DFT results

Crystal; Symmetry; Case; Functional; Remark; Result; observed
1:2 ordered perovskite Ba3MgNb2O9; -; -; SevenNet-l3i5 (machine-learned potential); without LO-TO splitting; highest-frequency Γ mode without LO–TO splitting 750 cm-1; highest zone-centre phonon = 789 cm⁻¹ (Raman spectroscopy)
rock-salt NaCl; Fm-3m; +2% uniaxial strain along [001]; MS2; -; lowest q = 0 optical phonon frequency ν_opt (minus sign if imaginary) 144.2 cm-1; -
Ge3C; C2/m; -; GFN1-xTB (tight binding); -; incompressibility 87 GPa; -
monoclinic RuCoAl2; P2_1, No. 4; +3% biaxial strain in the (100) plane, other dimensions held; DFT (LDA); -; "average nearest-neighbour interatomic distance 2.429 Å; shortest Ru–X distance (X in the first shell) 2.467 Å; longest Ru–X distance (X = first-shell neighbor) 2.966 Å"; -
cubic SnSrTi2O6; Fm-3m, No. 225; -; DFT-PBE; doubtful: it includes the strain energy of another functional's geometry; formation energy from the elements -2.66 eV atom⁻¹; -
defect chalcopyrite CdGa2S4; I-4; -; DFT-PBEsol; -; incompressibility 41 GPa; -
rhombohedral Li3Fe3TeO8; R-3m, No. 166; +0.8% uniaxial strain along [0001]; DFT-PBEsol; -; computed energy gap 0.00 eV; -
orthorhombic W2C; Pbcn, No. 60; -; DFT-PBEsol; -; longest W–X distance (X = first-shell neighbor) 2.113 Å; -
Lu2GaScO6; P-6m2; -; DFT (LDA); -; "cell length a 3.447 Å; unit cell dimension c 11.79 Å; density 7.672 g/cc; average nearest-neighbour interatomic distance 2.012 Å"; -
NiCuAl2; P2/m; -; DFT-PBEsol; -; atomic volume 12.7 Å³ per atom; -
trigonal InCl3; P-3m1, No. 164; at 12 GPa; MACE-MPA-0 (machine-learned potential); -; atomic volume 21.1 Å³ per atom; -
trigonal MgZn2S2Se; P3m1, No. 156; -; SevenNet-0 (machine-learned potential); -; atomic volume 22.3 Å³ per atom; -
tetragonal ordered Zr0.5Ti0.5Cu; P4mm, No. 99; +1% biaxial strain in the (001) plane; DFT-PBEsol; doubtful; magnetic moment per atom 0.25 μ_B/atom; -
triclinic In2GaAl3P2N4; P1, No. 1; +1.2% biaxial strain in the (001) plane; rev-vdW-DF2; -; electron effective mass 0.15 m₀; -
tetragonal PtCuAl2; P4mm, No. 99; -; MACE-MPA-0 (machine-learned potential); -; formation energy from the elements -0.55 eV atom⁻¹; -
wurtzite InN; P63mc; -1.5% biaxial strain in the (11-20) plane; MACE-MPA-0 (machine-learned potential); without LO-TO splitting; highest-frequency Γ mode without LO–TO splitting 558 cm-1; InN (F-43m): highest zone-centre phonon = 457 cm⁻¹ (film, Raman scattering)